First-principles data

Task: estimate the MACE-MPA-0 (machine-learned potential) result for CsGaCdBr6 in P312, trigonal (remark: without LO-TO splitting).
Answer: maximum zone-center phonon frequency (no LO-TO splitting) 190 cm⁻¹

Q: What does LDA give for MgWF6 in Fm-3m (remark: without LO-TO splitting)?
A: The maximum zone-center phonon frequency (no LO-TO splitting) is 731 cm⁻¹.

Q: What does r²SCAN+D3(BJ) give for gamma-potassium nitrate (under biaxial strain of -0.5% in the (10-10) plane)?
A: The hole eff. mass (directional harmonic avg.) is 3.340 m₀, the strain-induced change in total energy is 0.209 meV atom⁻¹ and the mean in-plane stress (negative in compression) is -0.163 GPa.

Q: What does HSE06 give for Mg3CdS3Se in Cm, monoclinic?
A: The calculated band gap is 3.40 eV.

As measured, WN (P-6m2) has a volume of 10.23 Å³/atom (diffraction).
Q: What does PET-OMat-S (machine-learned potential) give for tungsten mononitride in Cm, monoclinic?
A: The volume is 11.1 Å^3/atom.

Q: What does optB88-vdW give for WZrS2Se2 in P3m1, trigonal (under biaxial strain of +1.6% in the (0001) plane) (remark: without LO-TO splitting)?
A: The maximum zone-center phonon frequency (no LO-TO splitting) is 366 cm⁻¹.

Task: estimate the MACE-MPA-0 (machine-learned potential) result for Zn4SnSb in P4/mmm, tetragonal (remark: without LO-TO splitting).
Answer: maximum zone-center phonon frequency (no LO-TO splitting) 161 cm⁻¹

Q: What does r²SCANh give for MgCdPt2O6 in R3 (on the lattice of MgZnPt2O6)?
A: The calculated minimum vertical band gap is 2.232 eV.